Ga4SbP3 in #215, at the lattice parameters of Al4SbP3 by HSE06 => calculated bandgap energy 1.10 eV
CuSnO2 in #129 by rev-vdW-DF2 => average volume per atom 14.7 A^3/atom
Ge2CO6 in #5 by r²SCAN => transverse elastic wave velocity in the polycrystal 3.250 km s⁻¹, θD from elastic constants 482.7 K
LuNbSi2 in Pmc21 by PET-OMAD-S (machine-learned potential) => bulk modulus B0 138 GPa
K2La2SiC3O12 in Pm, +2.25% biaxial strain in the (001) plane by PET-OMat-S (machine-learned potential) => average volume per atom 14.9 A^3/atom
Rb6AuCuO2 in P-6m2 by LDA => calculated minimum direct band gap 1.053 eV
antiperovskite Na3OCl, under biaxial strain of +2% in the (001) plane by HSE06 => calculated minimum direct band gap 3.631 eV
V7WCN5 in Amm2 by r²SCAN => average volume per atom 9.9 A^3/atom
rock-salt RbCl in Fm-3m by LDA => calculated bandgap energy 4.97 eV [experiment: band gap 8.2 eV (rocksalt, 80 K, direct, Γ15(3/2)-Γ1 interband threshold, optical absorption)]
Ga6PAs5 in Cm by PBE => effective mass of electrons 0.02 m0
FeCoB2 in #31, +3% axial strain along [010] at fixed cross-section by PBEsol => magnetic moment 0.29 μB/atom
NaMnCl4 in Cmmm by PBEsol => average volume per atom 23.1 A^3/atom
ferric oxide in #167, under biaxial strain of +1.6% in the (0001) plane by PBEsol (remark: doubtful: the run may have ended in a false, metastable or unconverged electronic or spin state) => length of lattice vector a 4.805 Å, unit-cell edge length c 13.02 Å, volumetric mass density 6.114 g/cm3, average nearest-neighbor distance 1.891 Å, shortest bond length from O to its first coordination sphere 1.891 Å, maximum first-shell O–neighbour separation r_max 1.954 Å [experiment: unstrained Fe2O3 (hematite (alpha, corundum structure), R-3c): a = 5.036, c = 13.749 Å; unstrained Fe2O3 (hematite, R-3c): density 5.26 g/cm³ (from specific gravity)]
natrite (sodium carbonate), under biaxial strain of -1.2% in the (001) plane by PBE => lowest q = 0 optical phonon frequency ν_opt (minus sign if imaginary) -80.47 1/cm, average high-frequency dielectric constant 2.329, long-wavelength index of refraction (isotropic average) 1.526 [experiment: unstrained Na2CO3 (C2/m): refractive index 1.535 (powder)]
Hf2ZrGeO8 in #38 by PBE => average volume per atom 11.3 A^3/atom
Sb2Cl3Br3 in #6 by PBE+D3(BJ) => mean Sb-site bond distance (CN = 6) 2.764 Å
Hf3Se5S, sheet, +2.4% biaxial strain in its plane by HSE06@PBE => ionization energy 6.35 eV
β-tridymite silica, -3% axial strain in the [1-100] direction by HSE06 => calculated minimum direct band gap 7.068 eV [experiment: unstrained SiO2 (P42/mnm): optical gap 8.75 eV (single crystal, 290 K, optical absorption threshold)]
In4Se3S in #156, under biaxial strain of -1% in the (0001) plane by PBE+D3(BJ) => length of lattice vector a 3.947 Å, unit-cell edge length c 16.54 Å, volumetric mass density 5.419 g/cm3, average nearest-neighbor distance 2.615 Å, shortest bond length from Se to its first coordination sphere 2.635 Å, maximum first-shell Se–neighbour separation r_max 2.638 Å
K2CrO4 in Cmcm by PBEsol => Hill-averaged shear modulus GH 12.99 GPa, VRH Young's modulus 34.05 GPa, ν (Hill average) 0.310, longitudinal sound velocity vl (polycrystalline) 4.255 km s⁻¹, transverse elastic wave velocity in the polycrystal 2.231 km s⁻¹
In5As3Sb2 in #5, at the lattice parameters of Ga5As3Sb2 by PBE => calculated minimum direct band gap 0.481 eV [experiment: InAs0.6Sb0.4 (random alloy without CuPt ordering, F-43m): band gap 0.12 eV (film, 13 K, photoluminescence)]
lutetium oxychloride in #129 by PBE => effective mass of electrons 0.52 m0
sodium lanthanum titanate in #123 by PBE (remark: doubtful) => effective mass of electrons 0.64 m0
Al2NP in #156, -2.4% axial strain in the [1-100] direction by PET-OMAD-S (machine-learned potential) => lowest q = 0 optical phonon frequency ν_opt (minus sign if imaginary) 142.3 1/cm
WC-type niobium nitride by AM05 => average volume per atom 10.8 A^3/atom [experiment: volume 10.44 Å³/atom (diffraction)]
Ba2TiSnO6 in #25 by PBE => calculated minimum direct band gap 2.668 eV
Ti4CN3 in #12, under biaxial strain of -1.2% in the (001) plane by r²SCAN => density of states N(E) averaged over approximately EF ± 0.2 eV 0.351 states/eV per atom
ScAlN2 in Pmmn by PBE => ΔEf -1.48 eV/atom
LaBiAl2O6 in #125 by PBEsol+D3 => effective mass of electrons 0.59 m0
SnGeO4 in #216 by HSE06 => calculated bandgap energy 3.62 eV
hexagonal lanthanum oxide in #164 by r²SCAN => effective mass of electrons 1.28 m0
Ge4SSe3 in #6, P = 1 GPa by HSE06 => calculated minimum direct band gap 1.514 eV